First-principles data

Formula & Symmetry & observed & Theory & Volume per atom [Å³/atom] \\
\hline
HfTiNbSn & P4mm & - & r2SCAN meta-GGA & 19.5 \\
orthorhombic C13H14Cl2CoN2 & Imm2, no. 44 & volume = 10.28 Å³/atom (293 K, diffraction) & r2SCAN+rVV10 & 9.7 \\
tetragonal Ti9Mn2Ru18B8 & P4/mbm, no. 127 & - & r2SCAN meta-GGA & 12.4 \\
tetragonal Hf2ZrCo3 & P4/mmm, no. 123 & - & r2SCAN meta-GGA & 16.1 \\
monoclinic K5Ce2(SO4)6·H2O & Cc, no. 9 & - & r2SCAN+U & 14.0 \\
monoclinic Ba6Po5Se & C2/m, no. 12 & - & r2SCAN+rVV10 & 44.0 \\
tetragonal ordered Ta0.5Nb0.5O2 & I41md, no. 109 & - & r2SCAN meta-GGA & 11.8 \\
tetragonal BaSr2Al & P4/mmm, no. 123 & - & r2SCAN meta-GGA & 45.1 \\